DFT results

## B1 CdTe, -4.5% isotropic strain within the (001) plane
r2SCAN results
theoretical band gap: 0.00 eV
lab value: unstrained CdTe (cubic, F-43m): band gap = 1.45 eV

## Ta$_{2}$O$_{5}$ (space group Cmmm), +0.5% isotropic strain within the (100) plane
PET-MAD-S 1.6+D3(BJ) (machine-learned potential) results
average volume per atom: 13.8 Å³ per atom
lab value: unstrained Ta2O5 (Pmmm): volume = 12.73 Å³/atom (diffraction)

## ScNbN$_{2}$I$_{2}$ (space group P-6m2), -1.5% [0001] uniaxial strain
r2SCAN results
near-Fermi-level density of states (DOS, window half-width ≈ 0.2 eV): 0.566 states/eV per atom

## Ba3Ti2SnO9 (space group Cmmm), +2% biaxial strain in the (001) plane
MACE-MPA-0 (machine-learned potential) results
elastic strain energy: 9.069 meV/atom
average in-plane normal stress (+ tensile, − compressive): 5.128 GPa

## ordered Sn$_{0.25}$Ge$_{0.5625}$Si$_{0.1875}$ (space group Cm)
MACE-MPA-0 (machine-learned potential) results
elastic Debye temperature θ$_{D}$: 264.8 K

## Li3Al2Sb2 (space group C2/m)
SevenNet-0 (machine-learned potential) results
remark: doubtful: it relaxed to a cell whose proportions differ from the given one's by over 8%
average volume per atom: 22.1 Å³ per atom

## BaSr$_{2}$Sn$_{3}$O$_{9}$ (space group P4/mmm), +3% isotropic strain within the (001) plane
r2SCAN results
elastic strain energy: 23.59 meV/atom
average in-plane normal stress (+ tensile, − compressive): 9.035 GPa

## 2H-WSSe, -1% isotropic strain within the (0001) plane
GW (G0W0 from LDA) results
theoretical band gap: 1.43 eV
lab value: WSSe (P3m1): optical gap = 1.89 eV (film, 1 layer, 4 K, reflectance contrast and photoluminescence)

## ordered ZnSe$_{0.5}$Te$_{0.5}$ (space group R3m), -1% [0001] uniaxial strain
RPBE results
lowest optical-branch frequency at the BZ center (negative for an imaginary mode): 45.41 cm-1

## RuCoAl$_{2}$ (space group P4/mmm), -0.8% isotropic strain within the (001) plane
r2SCAN results
(001) out-of-plane strain: 0.619 %

## Ti4C3N (space group R-3m), on the lattice of Zr4C3N
PBEsol results
near-Fermi-level density of states (DOS, window half-width ≈ 0.2 eV): 0.247 states/eV per atom

## ordered W$_{0.75}$Mo$_{0.25}$SSe (space group Pmm2), +2% isotropic strain within the (010) plane
GFN1-xTB (tight binding) results
elastic strain energy: 8.993 meV/atom
average in-plane normal stress (+ tensile, − compressive): 3.878 GPa

## Cu2InScO4 (space group P-3m1)
MACE-MPA-0 (machine-learned potential) results
isotropic shear modulus μ (Hill approximation): 36.16 GPa
VRH Young's modulus: 98.82 GPa
elastic constant C$_{11}$: 175.5 GPa
elastic constant C$_{12}$: 71.13 GPa
elastic constant C$_{13}$: 85.99 GPa
elastic constant C$_{33}$: 316.1 GPa

## Hg2SeTe (space group R3m)
LDA results
average volume per atom: 31.0 Å³ per atom

## Ga3Al3Sb3Bi2As (space group Cm)
PBE results
cell length a: 7.599 Å
cell length b: 13.18 Å
c lattice constant: 7.601 Å
density: 5.313 g cm⁻³
average nearest-neighbor distance ⟨d$_{NN}$⟩: 2.625 Å
lattice angle β of the conventional cell: 109.4 deg

## WMo$_{6}$ (space group Fmmm)
LAK results
near-Fermi-level density of states (DOS, window half-width ≈ 0.2 eV): 0.503 states/eV per atom

## Ga2Al2SnO8 (space group C2/m), +2% biaxial strain in the (001) plane
PBEsol results
remark: doubtful
harmonic average of the effective mass of holes over crystal directions: 2.946 mₑ

## arsenopyrite (FeAsS), -1% isotropic strain within the (100) plane
LDA results
cell length a: 5.641 Å
cell length b: 5.504 Å
c lattice constant: 5.597 Å
density: 6.713 g cm⁻³
average nearest-neighbor distance ⟨d$_{NN}$⟩: 2.201 Å
minimum first-shell coordination distance d$_{min}$ of As: 2.313 Å
lab value: FeAsS (P21/c): a = 5.761, b = 5.684, c = 5.767 Å (single crystal, 298 K, single-crystal X-ray diffraction, on the paper's own axes); unstrained FeAsS (arsenopyrite, P21/c): density = 6.162 g/cm³ (X-ray density)

## CrTiZrN$_{3}$ (space group Imm2)
PBE results
near-Fermi-level density of states (DOS, window half-width ≈ 0.2 eV): 0.352 states/eV per atom
spin polarisation near the Fermi level: -15.80 %
largest atomic spin magnetic moment: 2.124 μB

## orthorhombic-I HfO$_{2}$
PBEsol results
longest O–neighbour distance in the first coordination sphere: 2.207 Å

## Sc$_{2}$Ge$_{2}$Te$_{5}$ (space group P-3m1), +1% isotropic strain within the (11-20) plane
rev-vdW-DF2 results
elastic strain energy: 1.162 meV/atom
average in-plane normal stress (+ tensile, − compressive): 0.683 GPa

## ordered K$_{0.5}$Na$_{0.5}$I (space group R-3m), +3% isotropic strain within the (0001) plane
PBEsol results
theoretical minimum direct band gap: 3.510 eV

## ordered In$_{0.625}$Ga$_{0.375}$Se$_{0.625}$S$_{0.375}$ (space group Pm), +1% isotropic strain within the (001) plane
r²SCAN+D3(BJ) results
cell length a: 6.778 Å
cell length b: 3.887 Å
c lattice constant: 16.30 Å
density: 4.929 g cm⁻³
average nearest-neighbor distance ⟨d$_{NN}$⟩: 2.499 Å
minimum first-shell coordination distance d$_{min}$ of Ga: 2.354 Å

## orthorhombic tridymite (SiO$_{2}$) (space group C222$_{1}$), -2% isotropic strain within the (001) plane
HSE06@PBE results
theoretical minimum direct band gap: 7.519 eV
lab value: unstrained SiO2 (P42/mnm): optical gap = 8.75 eV (single crystal, 290 K, optical absorption threshold)